First-principles data

Ir3InB (space group #166), Mg substitutional on In, substitution level 1/7; DFT-HSE06 (remark: doubtful: it includes the strain energy of another functional's geometry); substitution energy E_sub -1.01 eV
Pd2In (space group #12); DFT-r2SCAN; ΔHf -0.57 eV/atom; vs lab value: Pd2In (Pnma): formation enthalpy = -181.2 kJ/mol (powder, 320 K, liquid-tin solution calorimetry)
Ta5Ni4P4 (space group P-1), neutral Ta vacancy (11-fold site), 26-atom cell; optB86b-vdW; density of states N(E) averaged over approximately EF ± 0.4 eV 0.502 states/eV per atom
Ca3PdIn3Sn2 (space group #189); rev-vdW-DF2; density of states N(E) averaged over approximately EF ± 0.2 eV 0.302 states/eV per atom